Q: What does PBEsol give for Ir2 P2 S1 Te1 in P21, No. 4?
A: The E_f is -0.61 eV/atom.

Task: estimate the HSE06 result for L12 NbAl3 (remark: doubtful: the k-mesh, or the interpolation on it, may be too coarse).
Answer: electronic density of states near the Fermi level (within about 0.2 eV) 0.465 states/eV per atom and mean carrier speed at the Fermi energy 5.597 10⁵ m/s

Q: What does PBEsol give for Na2ZnGeSe4 in Pc (remark: doubtful)?
A: The reciprocal of the direction-averaged inverse hole effective mass is 0.601 mₑ.

Task: estimate the rev-vdW-DF2 result for rhombohedral WS2 (6 GPa).
Answer: V/N 16.4 Å³/atom
As measured, WS2 (R3m) at ambient pressure has a volume of 17.74 Å³/atom (diffraction).

Q: What does PBEsol give for B2 SrTe?
A: The E_f is -1.53 eV/atom.

Q: What does N12 give for Ni1 Si1 Zr2 in P21/m, No. 11?
A: The E_f is -0.86 eV/atom.

Q: What does r²SCAN+SOC give for MgPb3SnS5 in R3m (-3.6% uniaxial strain along [0001])?
A: The V/N is 24.0 Å³/atom.

Q: What does vdW-DF-C09 give for Al1 Mn1 Ni1 W1 in F-43m, No. 216?
A: The V/N is 12.6 Å³/atom.